When In4Al4P4SbAs3 (R3m) is calculated with DFT (PBE), the elastic constant C13 is 31.06 GPa, the elastic constant C33 is 118.3 GPa, the elastic constant C44 is 29.05 GPa and the highest phonon frequency at q = 0 for the cell used in the calculation is 401.2 cm⁻¹.
When ilmenite-type O3TiZn (0001) (No. 148) (9.2 Å film) is calculated with DFT (r2SCAN), the E_vac − E_VBM is 6.74 eV.
We ran DFT (LDA) on alpha-cristobalite O2Si (001) (No. 96) (8.8 Å film) (remark: doubtful: it includes the strain energy of another functional's geometry) and found that its surface formation energy is 2.14 J/m^2. In the lab, O2Si (amorphous) shows a mean surface energy of 0.259 J/m² (296 K, surface enthalpy, dried precipitated silica gel, heat of solution calorimetry).
We ran PET-MAD-S 1.6 (machine-learned potential) on Al4As3Sb (No. 215) and found that its mean atomic volume is 24.5 Å3/atom.
We ran MACE-MPA-0 (machine-learned potential) on PdPt3Se8 (palladium platinum selenide) (No. 148) and found that its polycrystalline transverse sound velocity is 1.785 km/s and its Debye characteristic temperature from elastic data is 220.1 K.
When the (11-20) facet of InAl2N3 (indium aluminum nitride) (No. 156) (9.8 Å film) is calculated with BLYP, the CBM depth below vacuum is 3.89 eV.
When the (001) facet of CuTaS3 (copper tantalum sulfide) (No. 62) (17.5 Å film) is calculated with AM05 (remark: doubtful: it includes the strain energy of another functional's geometry), the surface formation energy is 0.14 J/m^2.
We ran revTPSS on a neutral P vacancy in AlB2N2P (Imm2) (30-atom cell, from the pure elements) (remark: doubtful: it includes the strain energy of another functional's geometry) and found that its E_form is -1.31 eV.
We ran DFT (PBEsol) on a neutral vacancy on the zirconium sublattice (V_Zr) in ZrTiO4 (zirconium titanium oxide) (No. 13) (36-atom cell) and found that its average outward breathing displacement of the defect's nearest neighbours is 0.311 Å and its greatest distance moved by any host atom is 1.340 Å.
We ran DFT (r2SCAN) on the (100) facet of TiWO5 (titanium tungsten oxide) (No. 31) (9.4 Å film) and found that its E_vac − E_VBM is 6.84 eV.
When the (11-20) surface of YAlN2 (R3m) (6.8 Å film) is calculated with DFT (PBEsol) (remark: doubtful: it includes the strain energy of another functional's geometry), the surface formation energy is 0.95 J/m^2.
We ran AM05 on a neutral vacancy on the aluminum sublattice (V_Al) in Ga4AlAs5 (gallium aluminum arsenide) (No. 82) (40-atom cell, from the pure elements) (remark: doubtful: it includes the strain energy of another functional's geometry) and found that its E_form is 3.46 eV.
When the (100) facet of TaNbRu2 intermetallic (No. 10) (4.5 Å film) is calculated with DFT (PBEsol), the mean nearest-neighbour (NN) spacing is 2.561 Å, the vertical distance between the film's topmost and bottommost nuclei is 2.319 Å and the minimum interatomic distance is 2.560 Å.
We ran SevenNet-0 (machine-learned potential) on Ni2GaSb (nickel gallium antimonide) (No. 31) (remark: doubtful: it relaxed to a cell whose proportions differ from the given one's by over 8%) and found that its formation energy per atom is -0.26 eV per atom.
We ran HSE06@PBE on alpha-quartz BeF2 (No. 152) and found that its calculated max. energy gap near E_F is 10.93 eV and its calculated E_LUMO − E_HOMO is 10.93 eV.
We ran PET-OMat-S (machine-learned potential) on Suzuki phase Cl8MnNa6 and found that its polycrystalline longitudinal elastic wave velocity v_l is 4.152 km/s, its polycrystalline transverse sound velocity is 2.367 km/s and its Debye characteristic temperature from elastic data is 270.7 K.
We ran PW91 on ZnS (zinc sulfide) (No. 44) (under +0.75% of biaxial strain in the (110) plane) and found that its calculated max. energy gap near E_F is 2.228 eV and its calculated E_LUMO − E_HOMO is 2.228 eV. When unstrained ZnS (zincblende, F-43m) is measured, the band gap is 3.68 eV (300 K).
When the (001) facet of AuCuSn2 intermetallic (No. 58) (8.7 Å film) is calculated with DFT (PBEsol), the DOS near E_F (about ±0.2 eV) is 0.378 states/eV per atom.
When an arsenic dopant on a selenium site (As_Se) in In2SeTe (No. 160) (1 in 7) is calculated with PBE+D3(BJ), the calculated E_LUMO − E_HOMO is 0.000 eV.
We ran DFT (r2SCAN) on HfPtSi2 (Pmc21) (under -1.2% of biaxial strain in the (010) plane (on the ordered crystal's own axes)) (remark: doubtful: the average over energy may be far from the value at the Fermi level itself, and can even change the other way) and found that its DOS near E_F (about ±0.4 eV) is 0.420 states/eV per atom.
We ran PBE+rVV10L on the (10-10) surface of wurtzite ZnO (P63mc) (11.2 Å film) and found that its E_vac − E_VBM is 5.80 eV. Measurements on it find an ionisation energy of 7.82 eV ((10-10) face).
When α-Bi (11-20) (9.1 Å film) is calculated with DFT (LDA), the WF is 4.09 eV. Experimentally, Bi (R-3m) has a work function of 4.4 eV (average over several experimental determinations).
When GeSb2Se2Te2 (No. 160) is calculated with rVV10 (remark: doubtful), the m_e* is 0.15 mₑ.
We ran DFT (PBEsol) on B20 CoGe and found that its lattice parameter along the a axis is 4.568 Å. Experiment gives CoGe (P213) a = 4.631 Å (cubic B20 (FeSi type), powder, earlier published value).
When baddeleyite-type NOTa (010) (7.5 Å film) is calculated with BLYP, the E_vac − E_VBM is 2.85 eV.
We ran DFT (PBE) on Sb substituting for Nb in TaNb2N3 (P-6m2) (1 in 8) and found that its lattice parameter along the a axis is 2.970 Å, its c is 8.764 Å, its ⟨d⟩ from the doped site to its 6 NNs is 2.387 Å and its change in cell volume per atom is 2.055 %.
When the (010) surface of ZrTiSi2 (P21/m) (5.5 Å film) is calculated with DFT (LDA), the DOS near E_F (about ±0.2 eV) is 0.547 states/eV per atom.
We ran DFT (PBE) on the (110) facet of Fe3Si (iron silicide) (No. 225) (7.9 Å film) and found that its WF is 4.74 eV.
When a (001) film of Cu (about 11 Å thick, with Pd for the outermost Cu) is calculated with PW91, the DOS near E_F (about ±0.2 eV) is 0.518 states/eV per atom.
We ran DFT (PBEsol) on CGePb2 (11-20) (No. 160) (6.2 Å film) and found that its WF is 3.51 eV.
We ran DFT (r2SCAN) on a phosphorus dopant on an oxygen site (P_O) (1-fold site) in CO4Si (No. 109) (1 in 16) and found that its lattice parameter along the a axis is 5.529 Å, its c is 7.694 Å, its ⟨d_NN⟩ at the dopant site is 1.592 Å and its change in cell volume per atom is 3.620 %.
We ran DFT (r2SCAN) on the (10-10) surface of CoCuSn2 (P-3m1) (3.4 Å film) and found that its WF is 4.57 eV.